First-principles data

At the PBEsol level, tetragonal Mg$_2$CdZnSe$_4$ (P-4m2) shows a formation enthalpy of -0.90 eV/atom.

Measurements on AlN (F-43m) find a highest zone-centre phonon of 646 cm⁻¹ (film, infrared spectroscopic ellipsometry). According to PBEsol, B1 AlN (biaxial ε$_∥$ = +1.2%, (001) plane) (remark: without LO-TO splitting) has a highest optical phonon frequency at Γ of 507 cm-1.

At the HSE06 level, orthorhombic HfZrPt$_2$Ga$_4$ (Amm2) (at 16 GPa) shows a density of states N(E) averaged over approximately E$_F$ ± 0.2 eV of 0.241 states/eV per atom.

According to HISS, BeSnGe2P4 (I-4) has a density of states N(E) averaged over approximately E$_F$ ± 0.2 eV of 0.370 states/eV per atom.

According to HSE06, monoclinic Al$_4$N$_3$P (Pm) (ε$_{biax}$ = +3% in the (001) plane, all other strains zero) has a lowest q = 0 optical phonon frequency ν$_{opt}$ (minus sign if imaginary) of 173.5 cm-1.

At the TM level, AlB2-type CrB$_2$ shows a magnetization M of 0.51 μB per atom.

At the PBEsol level, ZrTa2Hf3 (P4/mmm) (remark: without LO-TO splitting) shows a highest optical phonon frequency at Γ of 150 cm-1.

According to r²SCAN, hexagonal Cu$_3$O (P6$_3$22) has a formation enthalpy of -0.16 eV/atom.

At the r²SCAN level, orthorhombic Hg$_2$Zn$_3$S$_2$Te$_3$ (Imm2) ([100] axis strained uniaxially by +1%) shows a calculated smallest direct gap of 0.332 eV.

At the PBEsol level, cubic Rh$_2$Sb (Fm-3m) shows a formation enthalpy of -0.28 eV/atom.

According to HSEsol, tetragonal CdPb$_4$Te$_5$ (I4/mmm) has an electron effective mass m* of 0.16 m₀.

At the MACE-MPA-0+D3(BJ) (machine-learned potential) level, monoclinic BiSbAlS$_4$Br (Cm) (biaxial ε$_∥$ = -2.4%, (001) plane) (remark: without LO-TO splitting) shows a highest optical phonon frequency at Γ of 351 cm-1.

According to BEEF-vdW, tetragonal NiRh$_2$Zn$_3$ (P4/mmm) has a density of states N(E) averaged over approximately E$_F$ ± 0.2 eV of 0.505 states/eV per atom.

According to DD-PBE0, tetragonal Sn$_3$GeO$_8$ (P-4m2) (biaxial ε$_∥$ = -2%, (110) plane) has a calculated smallest direct gap of 4.432 eV.

According to HSE06+D3, monoclinic HfZrS$_3$Se (Pm) ([001] axis strained uniaxially by -2%) has a lattice parameter a of 6.128 Å, a b-axis lattice constant of 3.685 Å, a length of lattice vector c of 6.219 Å, a density ρ of 5.260 g/cm^3, an average nearest-neighbour interatomic distance of 2.545 Å and a shortest center-to-vertex distance in the S coordination polyhedron of 2.514 Å.

According to PBEsol, hexagonal Zr$_5$NbC$_2$N$_4$ (P-6m2) has a density of states N(E) averaged over approximately E$_F$ ± 0.4 eV of 0.251 states/eV per atom, an arithmetic mean of the Voigt and Reuss shear moduli of 155.4 GPa, a Young's modulus (Voigt–Reuss–Hill average) of 388.8 GPa, a C$_{11}$ of 490.2 GPa, a C$_{12}$ of 152.1 GPa and a C$_{13}$ of 124.8 GPa.

According to GAM, tetragonal YHf$_2$TaO$_8$ (I-4m2) has a m$_h$* (harmonic average over directions) of 2.554 m₀.

According to HSE06, Cd3HgSe4 (I-42m) has a lowest q = 0 optical phonon frequency ν$_{opt}$ (minus sign if imaginary) of 36.33 cm-1.

According to HSE06+BSE, rhombohedral KB$_2$BiO$_6$ (R-3) (lattice fixed to that of KB$_2$SbO$_6$) has an electron–hole binding energy of the lowest direct excitonic state of 1.393 eV, an energy of the lowest optically active exciton of 2.807 eV and an index of refraction n at a wavelength of 589 nm accounting for electron-hole attraction of 2.105.

According to rVV10, tetragonal NbZrTa$_2$Si$_2$ (I4mm) has a cell volume per atom of 17.9 Å³/atom.

According to PBEsol, orthorhombic NaHClF (Pmn2$_1$) (remark: doubtful: two programs disagree under PBEsol) has a highest Γ-point phonon frequency of the simulation cell of 2255 cm-1.

According to PBEsol, triclinic Na$_3$LiZn$_2$Ge$_2$Se$_8$ (P1) has a density ρ of 3.921 g/cm^3, an average nearest-neighbour interatomic distance of 2.468 Å, a lattice parameter a of 6.640 Å, a b-axis lattice constant of 6.896 Å, a length of lattice vector c of 9.098 Å and an average distance from Li to its 4 nearest neighbors of 2.670 Å.

According to LDA, tetragonal LaAuZn$_2$Ga (I-4m2) has a calculated bandgap of 0.00 eV.

According to SCAN+rVV10, orthorhombic Cr$_2$FeAl (Pmmm) (ε$_{biax}$ = +2.4% in the (001) plane, all other strains zero) (remark: doubtful) has a magnetization M of 0.37 μB per atom.